First-principles data

InB₂N₂P in P3m1, no. 156 by DFT-PBE -> atomic volume 11 Å³/atom
BaAg₂TiSe₄ (barium silver titanium selenide) in I222, no. 23, ε_biax = +1% in the (001) plane by DFT-PBEsol -> atomic volume 26 Å³/atom
In₂CuGeO₆ in P-6m2, no. 187 by DFT (LDA) -> atomic volume 11 Å³/atom
WN in C2/m by DFT-PBEsol -> atomic volume 11 Å³/atom [experiment: WN (P-6m2): volume 10.23 Å³/atom (diffraction)]
TaNbP₂ (tantalum niobium phosphide) in Imm2, no. 44, ε_biax = +0.8% in the (001) plane by DFT-PBE -> atomic volume 16 Å³/atom
Ti₂ZrSnO₈ (titanium zirconium tin oxide) in I-4, no. 82, uniaxial strain ∥ [001]: +2.4% by PET-OMAD-S+D3(BJ) (machine-learned potential) -> atomic volume 11 Å³/atom
ZnCoAsBr in R3m, no. 160, ε_biax = -1.2% in the (0001) plane by DFT-PBEsol -> atomic volume 19 Å³/atom
tetragonal BTO in P4mm, no. 99, ε_biax = -1% in the (001) plane by DFT-PBE -> atomic volume 13 Å³/atom [experiment: unstrained BaTiO3 (P4mm): volume 12.81 Å³/atom (298 K, diffraction)]
intermetallic Mn₂Fe₃Ni₇ in Fmmm, no. 69, ε_biax = -1% in the (001) plane by MACE-MPA-0 (machine-learned potential) -> atomic volume 11 Å³/atom
MnSn2 in Fddd by DFT-PBE (remark: not the ground state) -> atomic volume 20 Å³/atom [experiment: MnSn2 (I4/mcm): volume 20.13 Å³/atom (diffraction)]
AlMn₃B₆O₁₅ in R3, no. 146 by PBE+U -> atomic volume 12 Å³/atom
ZrTaSi₂ (zirconium tantalum silicide) in Pmmm, no. 47, under an applied pressure of 4 GPa by DFT-PBE -> atomic volume 17 Å³/atom
In5P3As2 in R3m, at 3 GPa by GFN1-xTB (tight binding) -> atomic volume 26 Å³/atom
Ru3Te5Se in Cm by DFT-r2SCAN -> atomic volume 23 Å³/atom
hcp Hf in P63/mmc by DFT-PBE -> atomic volume 22 Å³/atom [experiment: volume 22.35 Å³/atom (diffraction)]
Ti2Si3C3Sn2 in P3m1 by rev-vdW-DF2 -> atomic volume 15 Å³/atom